AlCu2Co [R-3m, no. 166] by GGA-PBEsol -> total magnetic moment per atom 0.42 μB per atom
CrRe2O9 [P4/mmm], on the lattice of WRe2O9 by GGA-PBE (remark: doubtful) -> density of electronic states g(E) within roughly 0.4 eV on either side of the Fermi level 0.248 states/eV per atom
GeSi3O8 [C2/m, no. 12] by r²SCAN -> effective mass of electrons 0.47 m_0
AlGaSc2Se6 [R3, no. 146] by GGA-PBE -> effective mass of electrons 0.59 m_0
TiHfSr2O6 [Amm2, no. 38], Amm2 starting geometry by GGA-PBEsol -> E_form -3.30 eV atom⁻¹
GeSn3S4 [Cm, no. 8], at 2 GPa by HSE06@PBE -> calculated min. direct gap 1.008 eV; vs measured: Ge0.25Sn0.75S (Pnma): smallest direct gap 1.31 eV (nanostructure, diffuse reflectance)
Sn2GeSi [Pmm2, no. 25], uniaxial strain ∥ [100]: -1.5% by GGA-PBE (remark: doubtful) -> density of electronic states g(E) within roughly 0.2 eV on either side of the Fermi level 0.078 states/eV per atom
KAgCl2 [P4/mmm] by GGA-PBEsol -> bulk modulus B0 33 GPa
silicon carbide [P63/mmc, no. 194] by GGA-PBE (remark: doubtful) -> structural energy difference relative to the Imm2 form 184.0 meV/atom
iron digermanide [Fmmm, no. 69], at 5 GPa by GGA-PBEsol -> total magnetic moment per atom 0.00 μB per atom
SrMgHfZrO6 [Pmm2] by vdW-DF-cx -> calculated min. direct gap 3.349 eV
GaB3N3P [Pmm2] by rev-vdW-DF2 -> calculated min. direct gap 1.618 eV
In3La5 [P63/mcm, no. 193] by r²SCAN (remark: without LO-TO splitting) -> highest Γ-point phonon frequency 124 cm⁻¹
VB2 [P6/mmm], on the lattice of NbB2 by RPBE -> calculated bandgap 0.00 eV; vs measured: unstrained VB2 (P6/mmm): band gap 0 eV (a metal, no gap)
anti-NiAs-type niobium nitride, biaxially strained by -2% in the (10-10) plane by PET-OMAD-S (machine-learned potential) -> lowest optical-branch frequency at the BZ center (negative for an imaginary mode) 185.0 cm⁻¹
VTi2CN2 [C2/m, no. 12], biaxially strained by -1% in the (100) plane by GGA-PBEsol -> density of electronic states g(E) within roughly 0.4 eV on either side of the Fermi level 0.427 states/eV per atom, ΔE vs. the undeformed cell 3.490 meV/atom, mean in-plane stress (negative in compression) -6.152 GPa